monoclinic GeSSe in P2/m, monoclinic was studied in r²SCAN, where its formation energy equals 0.02 eV per atom.

Ta4Ga3Al in Pmm2 (+1.5% uniaxial strain along [001]) was studied in r²SCAN+SOC, where its density of states within about 0.2 eV of the Fermi level equals 0.212 states/eV per atom.

Within HSE, orthorhombic Mn3NP in Cmcm, orthorhombic (ferromagnetic configuration) is found to have a density of states within about 0.4 eV of the Fermi level of 0.221 states/eV per atom, a spin polarisation near the Fermi level of 65.30 % and a largest spin moment on one atom of 4.184 μB.

Within mTASK, MgGa2Se2S2 in C2 (on the lattice of MgAl2Se2S2) (remark: doubtful) is found to have a hole mass (harmonic mean over directions) of 0.752 m_e.

Within r²SCAN, Sc3BiSeO5 in P21/m is found to have a formation energy of -2.85 eV per atom.

Within mBEEF, tetragonal Hg2InLiS2Se2 in P-4, tetragonal (under biaxial strain of -1% in the (001) plane) is found to have a mean electron effective mass of 0.16 electron masses.

Within r²SCAN, orthorhombic IrSn4 in Ccce, orthorhombic (uniaxial strain ε = +2% along [001]) is found to have a volume of 23.5 Å³ per atom. When unstrained IrSn4 (I41/acd) is measured, the volume is 22.66 Å³/atom (diffraction).

tetragonal GeTaV in I4/mmm, tetragonal was studied in r²SCAN, where its density of states within about 0.2 eV of the Fermi level equals 0.573 states/eV per atom.